Computed values

## C3N2Ti3V2 (space group I4/mmm)
r²SCAN results
volume per atom: 9.4 Å^3/atom

## Co4Mn3Pt (space group R3m)
r²SCAN results
remark: doubtful
volume per atom: 13.1 Å^3/atom

## Rb2CsNbO4 (space group Ama2)
r²SCAN results
volume per atom: 25.5 Å^3/atom

## KPZn (space group P-6m2)
GGA-PBEsol results
volume per atom: 23.8 Å^3/atom
experiment: KPZn (P63/mmc): volume 24.48 Å³/atom (diffraction)

## Cd5S4Se (space group I4/m)
LDA results
volume per atom: 19.7 Å^3/atom

## O3SbSc3 (space group C2/m)
SevenNet-l3i5 (machine-learned potential) results
volume per atom: 16.0 Å^3/atom

## HgMgSeTe (space group Pmn21)
GGA-PBEsol results
volume per atom: 30.3 Å^3/atom

## AgAs2La2O (space group C2/m), uniaxial strain ∥ [001]: +1.6%
MACE-MPA-0+D3(BJ) (machine-learned potential) results
volume per atom: 21.8 Å^3/atom

## carbon dioxide (space group Pbcn)
MACE-MPA-0+D3(BJ) (machine-learned potential) results
volume per atom: 17.5 Å^3/atom
experiment: CO2 (Pa-3): volume 14.82 Å³/atom (150 K, diffraction)

## Ba3O9Ti2Zr (space group Cmmm), pressurized to 6 GPa
vdW-DF3-opt1 results
volume per atom: 12.9 Å^3/atom

## Ga2N5Sc3 (space group C2/m), (010) plane strained biaxially by +1%
GGA-PBEsol results
volume per atom: 10.7 Å^3/atom

## FeMn (space group P4/nmm)
MEAM (force field) results
volume per atom: 12.0 Å^3/atom